At the PET-MAD-S 1.6 (machine-learned potential) level, rhombohedral Pb₂CGe in R3m shows a shear modulus (Hill average) of 23.12 GPa, a Young's modulus (Hill average) of 60.71 GPa, an elastic constant C11 of 84.16 GPa, an elastic constant C12 of 37.11 GPa, an elastic constant C13 of 37.31 GPa and an elastic constant C33 of 95.54 GPa.

At the DFT-PBE level, wurtzite boron arsenide in P6₃mc ((0001) in-plane biaxial strain of -1.2%) shows a volume of 13.7 Å³/atom. When unstrained BAs (F-43m) is measured, the volume is 13.63 Å³/atom (diffraction).

According to revPBE+D3(BJ), In3GaTe4 in P3m1 (remark: doubtful: the gap is so narrow that the bands may be inverted) has a hole mass (harmonic mean over directions) of 0.094 m_e.

According to DFT-PBE, monoclinic SnGeSb₄Te₈ in Cm (-1% [001] uniaxial strain) has an energy relative to the unstrained cell of 0.699 meV/atom and a uniaxial stress, positive in tension of -0.665 GPa.

According to r²SCAN+rVV10, orthorhombic SiGe in Pmma (+2.4% equibiaxial strain in (100), other strain components zero) has a computed band gap of 0.45 eV. As measured, Si0.5Ge0.5 (alloy, amorphous) has an optical gap of 1.45 eV (film, hydrogenated a-Si,Ge:H, about 50 at.% Ge, glow discharge, Tauc plot).

At the PBE+D3 level, orthorhombic Al₃PAs₂ in Imm2 (-1% [010] uniaxial strain) shows a computed band gap of 1.44 eV.

According to DFT-PBE, hexagonal Ca₂SSe in P6̄m2 has a static dielectric constant of 8.4.

According to SevenNet-0 (machine-learned potential), face-centered cubic gold has a volume of 18.1 Å³/atom. Measurements on it find a volume of 16.88 Å³/atom (293 K, diffraction).

According to DFT-r2SCAN, tetragonal InAuO in P4̄2m has a volume of 20.0 Å³/atom.

At the PET-OMat-S (machine-learned potential) level, Ni3O4 in Fd-3m shows a volume of 10.3 Å³/atom.

According to DFT (LDA), orthorhombic Hg₂MgSTe₂ in Imm2 (+2% [100] uniaxial strain) (remark: doubtful: the pseudopotential, basis or grid may have caused an error; without LO-TO splitting) has a highest zone-center phonon frequency of 360 cm-1.

At the HSE06@PBE level, orthorhombic Si₂GeO₆ in C222 (+1.6% equibiaxial strain in (001), other strain components zero) shows a computed band gap of 6.36 eV.

At the MACE-MPA-0 (machine-learned potential) level, β-Ge3N4 in P63/m shows a volume of 12.7 Å³/atom.

At the DFT-PBE level, rhombohedral Ga₄AlAs₂Sb₃ in R3m (remark: doubtful) shows a density of states within about 0.2 eV of the Fermi level of 0.033 states/eV per atom.

At the DFT-PBEsol level, monoclinic AgIn in C2/m shows a density of states within about 0.2 eV of the Fermi level of 0.367 states/eV per atom, a mean Fermi velocity of 11.05 10⁵ m/s, a shear modulus (Hill average) of 11.10 GPa, a Young's modulus (Hill average) of 31.59 GPa, a Drude plasma energy (mean over directions) of 8.982 eV and a resistivity times mean free path, ρλ (mean over directions) of 8.213 10⁻¹⁶ Ω m².

According to SevenNet-l3i5 (machine-learned potential), monoclinic Ta₂Nb₃P₅ in C2/m has a shear modulus (Hill average) of 32.75 GPa, a Young's modulus (Hill average) of 91.39 GPa, a Poisson's ratio (Hill average) of 0.395, a longitudinal speed of sound in a polycrystal of 4.831 km/s, a transverse speed of sound in a polycrystal of 2.011 km/s and an elastic Debye temperature of 267.1 K.

At the DFT-PBEsol level, tetragonal PbGe in I4̄m2 shows a density of 9.316 g/cm³, a mean distance to the nearest neighbour of 2.917 Å, a lattice constant a of 5.616 Å, a lattice constant c of 3.163 Å and a mean distance from the Pb site to its 6 nearest neighbours of 2.999 Å.

According to HSE06@PBE, monoclinic HfPtS₄ in P2/m has a computed band gap of 1.31 eV.

At the PBE0@PBE level, tetragonal Ca₃H₂I₄ in I4/mmm (P = 6 GPa) shows a computed band gap of 3.76 eV.

At the DFT-PBEsol level, rhombohedral HfTi₃C₃N in R3m ((0001) in-plane biaxial strain of -1%) shows a computed band gap of 0.00 eV.

According to bond-order (force field), Cd5SeTe4 in R3m (-1.6% biaxial strain in the (0001) plane) has an energy relative to the unstrained cell of 3.842 meV/atom and a mean in-plane stress, positive in tension of -1.198 GPa.

At the DFT-PBEsol level, trigonal ScBN₂ in P3m1 shows a lowest optical phonon at the zone centre (negative if imaginary) of 162.6 cm⁻¹, a mean electronic relative permittivity of 7.801 and a long-wavelength refractive index (mean over directions) of 2.793.

According to DFT-PBE, hexagonal MoPdGe in P6̄2m ((101̄0) in-plane biaxial strain of -3%) has a lattice constant c of 3.815 Å, a density of 10.10 g/cm³, a mean distance to the nearest neighbour of 2.481 Å, a shortest distance from Ge to its first shell of neighbours of 2.388 Å, a longest distance from Ge to its first shell of neighbours of 2.687 Å and a strain normal to the (10-10) plane of 3.579 %.

At the PW91 level, α-silicon nitride shows a computed band gap of 4.70 eV. When it is measured, the optical gap is 5.6 eV (powder, diffuse reflectance edge).

At the DFT-r2SCAN level, Cu2CdSnTe2S2 in Fmm2 (+1% biaxial strain in the (001) plane) (remark: doubtful: so small a gap may close between the k-points) shows a computed band gap of 0.05 eV.

At the DFT-PBE level, fcc iron in Fm3̄m (remark: not the ground state) shows an elastic constant C12 of 150.9 GPa, an elastic constant C44 of 185.4 GPa, a largest spin moment on one atom of 1.056 μB, a Poisson's ratio (Hill average) of 0.229, a longitudinal speed of sound in a polycrystal of 6.819 km/s and a transverse speed of sound in a polycrystal of 4.043 km/s. As measured, Fe (Fm-3m) has a C12 of 122 GPa (γ (fcc), single crystal, 1428 K, adiabatic, approximate), a C44 of 77 GPa (fcc, 1428 K) and an ordered moment of 0.7 μB (γ, for Fe, neutron diffraction). As measured, Fe (Im-3m) has a longitudinal speed of sound of 5950 m/s (polycrystal, electrolytic). As measured, Fe (bcc, Im-3m) has a transverse speed of sound of 3226 m/s (polycrystal). As measured, Fe (α, Im-3m) has a Poisson's ratio of 0.29 (298 K).

According to PET-OMat-S (machine-learned potential), orthorhombic IrCo₂Si₆ in Immm (remark: without LO-TO splitting) has a highest zone-center phonon frequency of 397 cm-1.

According to DFT-PBE, Sc7InN8 in R-3m (+2.25% shear strain between [0001] and [1-100]) has an energy relative to the unstrained cell of 2.268 meV/atom and a shear stress of 2.757 GPa.

At the DFT-PBEsol level, L12 NbZn₃ in Pm3̄m shows a bulk modulus of 139 GPa.

According to DFT-PBEsol, TiWAl2 in Pmmm has a lattice constant a of 2.721 Å, a lattice constant b of 4.108 Å, a lattice constant c of 5.470 Å, a density of 7.758 g/cm³ and a mean distance to the nearest neighbour of 2.700 Å.

According to AM05, fcc iridium has a density of states within about 0.2 eV of the Fermi level of 0.908 states/eV per atom, a mean Fermi velocity of 7.910 10⁵ m/s, a shear modulus (Hill average) of 250.6 GPa, a Young's modulus (Hill average) of 620.7 GPa, an elastic constant C11 of 660.1 GPa and an elastic constant C12 of 262.9 GPa. Measurements on it find a shear modulus of 209 GPa (polycrystal, 298 K), a Young's modulus of 524 GPa (fcc), a C11 of 580 GPa (single crystal, 300 K) and a C12 of 242 GPa (fcc, 298 K).

At the DFT-PBEsol level, hexagonal Hf₅CuSn₃ in P6₃/mcm (P = 2 GPa) shows a density of states within about 0.4 eV of the Fermi level of 0.693 states/eV per atom.